Compound	Space group	Case	Method	Result	observed
InGa2AlSb4	R3m	+3% uniaxial strain along [0001]	PBEsol	strain energy per atom 7.038 meV/atom; uniaxial stress σ (positive in tension) 2.523 GPa	-
wurtzite AlN	No. 186	-	r2SCAN	volume per atom 10.4 Å3/atom	volume = 10.43 Å³/atom (diffraction)
cubic AlMoRu2	No. 225	at the lattice parameters of MoCo2Al	LDA	calculated energy gap 0.00 eV	-
monoclinic O3Sc2	No. 12	under uniaxial strain of -1.2% in the [001] direction	r2SCAN	lattice constant a 11.91 Å; length of lattice vector b 3.170 Å; length of lattice vector c 6.696 Å; calculated density 3.800 g cm⁻³; mean nearest-neighbour (NN) spacing 2.036 Å; d_min(Sc–first shell) 2.006 Å	unstrained O3Sc2 (cubic, Ia-3): density = 3860 kg/m³, or 3.86 g/cm³
tetragonal IrPt	No. 123	-	MACE-MPA-0 (machine-learned potential)	minimum optical phonon frequency ω_min at the Γ point (imaginary modes negative) 129.8 cm⁻¹	-
trigonal Mo2N3Ti	No. 164	under an applied pressure of 1.5 GPa	PET-OMat-S (machine-learned potential)	volume per atom 9.9 Å3/atom	-
orthorhombic NbO10Ti5	No. 38	-	PBEsol	E_f -2.90 eV per atom	-
TaNiSi	F-43m	-	LAK	minimum optical phonon frequency ω_min at the Γ point (imaginary modes negative) 229.4 cm⁻¹	-